First-principles data

Ca2CdP2 (P3m1, #156) / DFT-PBEsol (remark: doubtful: two programs disagree under PBEsol) / 300 K lattice thermal conductivity (LTC) transverse to the c axis: 2.354 W/mK
BIn2P3 (I-4m2, #119) / DFT-PBEsol (remark: doubtful) / 300 K lattice thermal conductivity (LTC) transverse to the c axis: 13.11 W/mK
ZnGa2SnAs4 (I-42m) / DFT-PBEsol (remark: doubtful) / 300 K lattice thermal conductivity (LTC) transverse to the c axis: 18.97 W/mK
ScAuO2 (R-3m) / DFT-r2SCAN (remark: doubtful: two programs disagree under PBEsol) / 300 K lattice thermal conductivity (LTC) transverse to the c axis: 16.21 W/mK / c-axis lattice thermal conductivity at 300 K: 24.48 W/mK
CdI2-type stannic selenide / r2SCAN+D3(BJ) / 300 K lattice thermal conductivity (LTC) transverse to the c axis: 9.766 W/mK; vs experimental value: thermal conductivity 6.9 W/(m K) (single crystal, in the basal plane, 300 K, laser flash)
InAl5N6 (P31m) / DFT-r2SCAN (remark: doubtful) / 300 K lattice thermal conductivity (LTC) transverse to the c axis: 81.32 W/mK
LiO (dilithium peroxide) (P-6m2, #187), P = 4 GPa / DFT-r2SCAN / 300 K lattice thermal conductivity (LTC) transverse to the c axis: 9.260 W/mK
wurtzite GaAs (P63mc), -0.5% biaxial strain in the (11-20) plane / DFT-r2SCAN / 300 K lattice thermal conductivity (LTC) transverse to the c axis: 39.80 W/mK; vs experimental value: unstrained GaAs (F-43m): thermal conductivity 0.46 W/(cm K) (300 K)
ordered Mg0.5Cd0.5O (I-42d, #122) / DFT-r2SCAN (remark: doubtful) / 300 K lattice thermal conductivity (LTC) transverse to the c axis: 12.98 W/mK / c-axis lattice thermal conductivity at 300 K: 13.06 W/mK
ordered Ga0.5Al0.5N (R-3m, #166) / DFT-PBEsol (remark: doubtful: two programs disagree under PBEsol) / 300 K lattice thermal conductivity (LTC) transverse to the c axis: 18.25 W/mK
AgAlS4Zn2 (I-42m, #121) / DFT-r2SCAN (remark: doubtful) / 300 K lattice thermal conductivity (LTC) transverse to the c axis: 4.850 W/mK
ordered Cd0.5Hg0.5Se (P3m1, #156), periodic 2/2 multilayer / DFT-PBEsol / 300 K lattice thermal conductivity (LTC) transverse to the c axis: 1.608 W/mK
8H-ZnS (P63mc), at 12 GPa / DFT-r2SCAN (remark: doubtful) / 300 K lattice thermal conductivity (LTC) transverse to the c axis: 26.22 W/mK; vs experimental value: ZnS (wurtzite, P63mc) at ambient pressure: thermal conductivity 27 W/(m K) (in the basal plane)
AgCuGa2Se4 (I-42m, #121) / DFT-r2SCAN (remark: doubtful) / 300 K lattice thermal conductivity (LTC) transverse to the c axis: 2.707 W/mK
PbO (plumbous oxide) (I4/m, #87) / DFT-PBEsol (remark: doubtful: two programs disagree under PBEsol) / 300 K lattice thermal conductivity (LTC) transverse to the c axis: 0.707 W/mK; vs experimental value: PbO (phase not stated): thermal conductivity 2.9 W/(m K) (polycrystal, 311 K)
AgGaGeO4 (I-4) / DFT-r2SCAN (remark: doubtful: two programs disagree under PBEsol) / 300 K lattice thermal conductivity (LTC) transverse to the c axis: 2.513 W/mK
ordered Ge0.5Si0.5C (R3m, #160) / DFT-PBEsol (remark: doubtful: two programs disagree under PBEsol) / 300 K lattice thermal conductivity (LTC) transverse to the c axis: 203.3 W/mK
As3BiGaIn3 (R3m, #160) / DFT-PBEsol (remark: doubtful; metallic, and in good metals electrons carry most of the heat; the lattice part leaves out scattering by electrons, so may be too high) / 300 K lattice thermal conductivity (LTC) transverse to the c axis: 9.994 W/mK